DFT results

Q: What does r2SCAN+U+rVV10 give for MnInF3 (P-1)?
A: The magnitude of CQ(In) is 136 MHz and the highest In NQR frequency is 21.9 MHz.

Q: What does r2SCAN give for La2MgPd3Sb4 (P-4m2)?
A: The magnitude of CQ(Mg) is 2.14 MHz and the highest Mg NQR frequency is 0.643 MHz.

Q: What does r2SCAN give for Ca2Pd5Cu2Ag (P4/mbm)?
A: The magnitude of CQ(Cu) is 35.7 MHz, the highest Cu NQR frequency is 18.1 MHz, the EFG Vzz (Ag) is -7.31 ×10²¹ V/m² and the asymmetry parameter of the electric field gradient at Ag is 0.00.

Q: What does r2SCAN give for BaZn2V2O8 (R-3)?
A: The magnitude of CQ(Zn) is 1.11 MHz, the highest Zn NQR frequency is 0.333 MHz, the EFG Vzz (V) is -0.079 ×10²¹ V/m², the asymmetry parameter of the electric field gradient at V is 0.00, the magnitude of CQ(V) is 0.100 MHz and the highest V NQR frequency is 0.021 MHz.

Q: What does r2SCAN give for Sr2Au3Zn4Al (P-4m2)?
A: The magnitude of CQ(Al) is 5.77 MHz and the highest Al NQR frequency is 1.73 MHz.

Task: estimate the r2SCAN+U result for melilite-type Ba2MnSi2O7.
Answer: magnitude of CQ(Mn) 47.3 MHz, highest Mn NQR frequency 14.2 MHz, EFG Vzz (Si) 3.38 ×10²¹ V/m² and asymmetry parameter of the electric field gradient at Si 0.75

Task: estimate the r2SCAN result for Sc3MgHf (P21/m).
Answer: magnitude of CQ(Hf) 349 MHz and highest Hf NQR frequency 71.7 MHz

Task: estimate the r2SCAN result for Ca2CuIrN2 (Pmmm).
Answer: magnitude of CQ(Cu) 50.8 MHz and highest Cu NQR frequency 26.5 MHz

Q: What does r2SCAN+rVV10 give for LiCuI2 (I-42d)?
A: The magnitude of CQ(Cu) is 0.963 MHz, the highest Cu NQR frequency is 0.482 MHz, the EFG Vzz (I) is 13.3 ×10²¹ V/m², the asymmetry parameter of the electric field gradient at I is 0.97, the magnitude of CQ(I) is 221 MHz and the highest I NQR frequency is 58.7 MHz.

Q: What does r2SCAN give for AuGaS2 (Fdd2)?
A: The magnitude of CQ(S) is 14.9 MHz and the highest S NQR frequency is 7.80 MHz.

Q: What does r2SCAN give for TaCoAu2 (P4mm)?
A: The magnitude of CQ(Co) is 28.8 MHz and the highest Co NQR frequency is 6.18 MHz.

Q: What does r2SCAN give for NaYCu2Sb2 (P-3m1)?
A: The magnitude of CQ(Sb) is 88.5 MHz and the highest Sb NQR frequency is 26.5 MHz.

Q: What does r2SCAN give for AlB2-type MgB2 (P6/mmm)?
A: The magnitude of CQ(B) is 1.65 MHz and the highest B NQR frequency is 0.827 MHz.
Measurements on it find a quadrupole coupling of 1.69 MHz (for B, for ¹¹B, by nuclear magnetic resonance).

Task: estimate the r2SCAN result for LiCuPa2S5 (Cmc21).
Answer: magnitude of CQ(Cu) 14.2 MHz and highest Cu NQR frequency 7.54 MHz

Task: estimate the r2SCAN result for RbK3(NO3)4 (R32).
Answer: magnitude of CQ(K) 0.471 MHz and highest K NQR frequency 0.239 MHz

Q: What does r2SCAN+rVV10 give for C24H20Cl2CuN4O4 (P-1)?
A: The magnitude of CQ(Cl) is 4.64 MHz and the highest Cl NQR frequency is 2.68 MHz.

Task: estimate the r2SCAN+rVV10 result for BiInSnBr6 (P-31c).
Answer: magnitude of CQ(Br) 147 MHz and highest Br NQR frequency 79.8 MHz

Task: estimate the r2SCAN result for Ca4ReN5 (I4).
Answer: magnitude of CQ(Re) 2429 MHz and highest Re NQR frequency 729 MHz

Task: estimate the r2SCAN result for Ca2Ni2Si (Immm).
Answer: magnitude of CQ(Ni) 17.7 MHz, highest Ni NQR frequency 8.97 MHz, EFG Vzz (Si) 3.54 ×10²¹ V/m² and asymmetry parameter of the electric field gradient at Si 0.49

Q: What does r2SCAN give for C15 LaRu2?
A: The magnitude of CQ(Ru) is 53.4 MHz and the highest Ru NQR frequency is 15.8 MHz.

Q: What does r2SCAN give for Sr2Ag4Zn3Al (P-4m2)?
A: The magnitude of CQ(Al) is 3.85 MHz and the highest Al NQR frequency is 1.15 MHz.

Q: What does r2SCAN give for Zn4B2S6O25 (P-3)?
A: The magnitude of CQ(S) is 3.84 MHz and the highest S NQR frequency is 2.00 MHz.

Q: What does r2SCAN give for Sr3Cu4Ga4 (I-43m)?
A: The magnitude of CQ(Cu) is 4.36 MHz, the highest Cu NQR frequency is 2.18 MHz, the EFG Vzz (Ga) is -7.96 ×10²¹ V/m², the asymmetry parameter of the electric field gradient at Ga is 0.00, the magnitude of CQ(Ga) is 32.9 MHz and the highest Ga NQR frequency is 16.5 MHz.

Q: What does r2SCAN+U give for BiCoPaO5 (C2/c)?
A: The magnitude of CQ(Co) is 55.2 MHz and the highest Co NQR frequency is 11.2 MHz.

Q: What does r2SCAN+rVV10 give for C11H9BrN4S (Pc)?
A: The magnitude of CQ(Br) is 541 MHz and the highest Br NQR frequency is 271 MHz.

Task: estimate the r2SCAN result for Nb2RhPd (P4/mmm).
Answer: magnitude of CQ(Pd) 5.77 MHz and highest Pd NQR frequency 1.73 MHz

Task: estimate the r2SCAN+U result for ZnUSbO6 (P-31c).
Answer: magnitude of CQ(Sb) 18.6 MHz, highest Sb NQR frequency 5.59 MHz, EFG Vzz (O) 7.33 ×10²¹ V/m², asymmetry parameter of the electric field gradient at O 0.92, magnitude of CQ(O) 4.54 MHz and highest O NQR frequency 1.22 MHz

Q: What does r2SCAN+rVV10 give for Cs2MnSnSe4 (Fddd)?
A: The magnitude of CQ(Mn) is 4.96 MHz, the highest Mn NQR frequency is 1.39 MHz, the EFG Vzz (Sn) is -1.35 ×10²¹ V/m², the asymmetry parameter of the electric field gradient at Sn is 0.74, the EFG Vzz (Se) is 29.7 ×10²¹ V/m² and the asymmetry parameter of the electric field gradient at Se is 0.39.

Q: What does r2SCAN give for ZnInRhO4 (Imma)?
A: The magnitude of CQ(In) is 70.6 MHz, the highest In NQR frequency is 11.3 MHz, the EFG Vzz (Rh) is -2.59 ×10²¹ V/m² and the asymmetry parameter of the electric field gradient at Rh is 0.49.

Task: estimate the r2SCAN result for CaMoNiP2 (I-4m2).
Answer: magnitude of CQ(Mo) 1.93 MHz, highest Mo NQR frequency 0.578 MHz, EFG Vzz (Ni) 1.93 ×10²¹ V/m², asymmetry parameter of the electric field gradient at Ni 0.00, magnitude of CQ(Ni) 7.56 MHz and highest Ni NQR frequency 3.78 MHz

Q: What does r2SCAN+rVV10 give for CoTaTe3 (P21/m)?
A: The magnitude of CQ(Ta) is 620 MHz and the highest Ta NQR frequency is 125 MHz.

Q: What does r2SCAN give for CoNi2Sn4 (R-3m)?
A: The magnitude of CQ(Ni) is 4.73 MHz and the highest Ni NQR frequency is 2.46 MHz.